{"formula": "GeSi4", "sg": "R-3m", "case": "Sb substituting for Si (site 3 of 4), 1 in 32", "xc": "PBE", "theoretical widest gap near the Fermi level [eV]": 0.363, "theoretical gap between filled and empty levels [eV]": 0.000, "experiment": "Si0.8Ge0.2 (alloy, amorphous): optical gap = 1.62 eV (film, hydrogenated (a-Si1-xGex:H), glow discharge)"}
{"formula": "rhombohedral CsGeI3", "xc": "PBEsol+D3", "theoretical widest gap near the Fermi level [eV]": 1.012, "theoretical gap between filled and empty levels [eV]": 1.012, "experiment": "band gap = 1.51 eV (20 K, band-edge photoluminescence peak)"}
{"formula": "4H-SiC", "sg": "P6_3mc", "case": "under +1% of biaxial strain in the (0001) plane", "xc": "PBEsol0", "theoretical widest gap near the Fermi level [eV]": 3.858, "theoretical gap between filled and empty levels [eV]": 3.858, "experiment": "unstrained SiC (4H, P63mc): band gap = 3.3 eV (approximate)"}
{"formula": "Zn2SeTe", "sg": "P3m1", "case": "I substituting for Te, 1 in 9", "xc": "PBEsol", "theoretical widest gap near the Fermi level [eV]": 0.609, "theoretical gap between filled and empty levels [eV]": 0.000, "experiment": "undoped ZnSe0.5Te0.5 (alloy, F-43m): band gap = 2.3 eV"}
{"formula": "Cd5Zn2SSe6", "sg": "R3m", "case": "Li incorporated on the Cd sublattice (site 5 of 5), 20% Li", "xc": "B3LYP", "remark": "doubtful: the moment doesn't fit the electron count, so bands are partly filled on this k-mesh", "theoretical widest gap near the Fermi level [eV]": 0.873, "theoretical gap between filled and empty levels [eV]": 0.000, "net spin moment of the cell [μB]": 0.625, "largest spin moment on one atom [μB]": 0.335}
{"formula": "LuScSi2O7", "sg": "C2", "case": "F incorporated on the O sublattice (site 4 of 4), 1 in 21", "xc": "r2SCAN", "theoretical widest gap near the Fermi level [eV]": 4.943, "theoretical gap between filled and empty levels [eV]": 0.072}
{"formula": "MgZn2O3", "sg": "P3m1", "xc": "PBEsol", "theoretical widest gap near the Fermi level [eV]": 1.183, "theoretical gap between filled and empty levels [eV]": 1.183, "experiment": "MgZn2O3 (alloy, P63mc): band gap = 3.99 eV (film, optical transmission)"}
{"formula": "Al6P5As", "sg": "Pmm2", "case": "neutral H interstitial, 24-atom cell", "xc": "r2SCAN", "theoretical widest gap near the Fermi level [eV]": 1.177, "theoretical gap between filled and empty levels [eV]": 0.000}
{"formula": "C", "sg": "I4_1/amd", "case": "neutral H interstitial, under -1% of biaxial strain in the (001) plane, 32-atom cell", "xc": "r2SCAN", "theoretical widest gap near the Fermi level [eV]": 1.779, "theoretical gap between filled and empty levels [eV]": 0.000, "experiment": "undoped C (diamond, Fd-3m): band gap = 5.47 eV"}
{"formula": "zinc blende Si0.5Ge0.5", "case": "Ga incorporated on the Si sublattice, 1 in 16", "xc": "MS2", "theoretical widest gap near the Fermi level [eV]": 0.850, "theoretical gap between filled and empty levels [eV]": 0.000, "experiment": "Si0.5Ge0.5 (alloy, amorphous): optical gap = 1.43 eV (film, hydrogenated a-Si,Ge:H, about 50 at.% Ge, magnetron sputtered, Tauc plot)"}
{"formula": "CaMg2Sb2", "sg": "P-3m1", "case": "Ge incorporated on the Sb sublattice, 8.33% Ge", "xc": "PBEsol", "theoretical widest gap near the Fermi level [eV]": 0.600, "theoretical gap between filled and empty levels [eV]": 0.000}
{"formula": "alpha-CsHF2", "sg": "I4/mcm", "xc": "PBE0@PBE", "theoretical widest gap near the Fermi level [eV]": 9.521, "theoretical gap between filled and empty levels [eV]": 9.521}